Within DFT (PBEsol), zinc blende aluminum arsenide (F-43m) is found to have a lattice constant a of 5.681 Å, a density of 3.691 g/cm³, a mean distance to the nearest neighbour of 2.460 Å, a shortest distance from As to its first shell of neighbours of 2.460 Å and a longest distance from As to its first shell of neighbours of 2.460 Å. In experiments on it, a = 5.661 Å (cubic, 300 K) and the density is 3.76 g/cm³ (zincblende).
bcc metallic lithium was studied in DFT (PBEsol), where its lattice constant a equals 3.425 Å, its density equals 0.574 g/cm³, its mean distance to the nearest neighbour equals 2.966 Å and its mean distance from Li to its 8 nearest neighbours equals 2.966 Å. In experiments on Li (Im-3m), a = 3.49 Å (bcc) and the density is 0.5326 g/cm³ (single crystal, 298 K).
Within DFT (PBEsol), C15 LaPt2 (Fd-3m) is found to have a lattice constant a of 7.745 Å, a density of 15.13 g/cm³ and a mean distance to the nearest neighbour of 2.896 Å. Measurements on it find a = 7.781 Å (diffraction).
Within DFT (PBEsol), Al2PSb (P-4m2) (+0.75% uniaxial strain along [001]) is found to have a lattice constant a of 4.091 Å, a lattice constant c of 5.858 Å, a density of 3.501 g/cm³, a mean distance to the nearest neighbour of 2.472 Å, a shortest distance from P to its first shell of neighbours of 2.424 Å and a longest distance from P to its first shell of neighbours of 2.424 Å.
AlB2-type vanadium diboride (P6/mmm) was studied in DFT (PBEsol), where its lattice constant a equals 2.983 Å, its lattice constant c equals 2.988 Å, its density equals 5.233 g/cm³ and its mean distance to the nearest neighbour equals 1.908 Å. Measurements on it find a = 2.997, c = 3.056 Å (powder, 300 K, X-ray diffraction) and a density of 5.1 g/cm³ (hexagonal, X-ray).
tetragonal strontium tungstate was studied in DFT (PBEsol), where its lattice constant a equals 5.419 Å, its lattice constant c equals 11.84 Å, its density equals 6.408 g/cm³ and its mean distance to the nearest neighbour equals 1.925 Å. In the lab, SrWO4 (I41/a) shows a = 5.416, c = 11.95 Å (scheelite) and a density of 6.372 g/cm³ (tetragonal, X-ray).
Within DFT (PBEsol), B1 sodium iodide is found to have a lattice constant a of 6.392 Å, a density of 3.811 g/cm³, a mean distance to the nearest neighbour of 3.196 Å, a shortest distance from Na to its first shell of neighbours of 3.196 Å and a longest distance from Na to its first shell of neighbours of 3.196 Å. In the lab, NaI (Fm-3m) shows a = 6.46 Å (rock-salt (B1), 298 K) and a density of 3.67 g/cm³ (undoped).
O3-NaO2Rh (+1% isotropic strain within the (0001) plane) was studied in DFT (PBEsol), where its lattice constant a equals 3.157 Å, its lattice constant c equals 15.14 Å, its density equals 6.017 g/cm³, its mean distance to the nearest neighbour equals 2.150 Å, its shortest distance from O to its first shell of neighbours equals 2.070 Å and its longest distance from O to its first shell of neighbours equals 2.070 Å. As measured, unstrained NaO2Rh (R-3m) has a = 3.097, c = 15.527 Å (diffraction).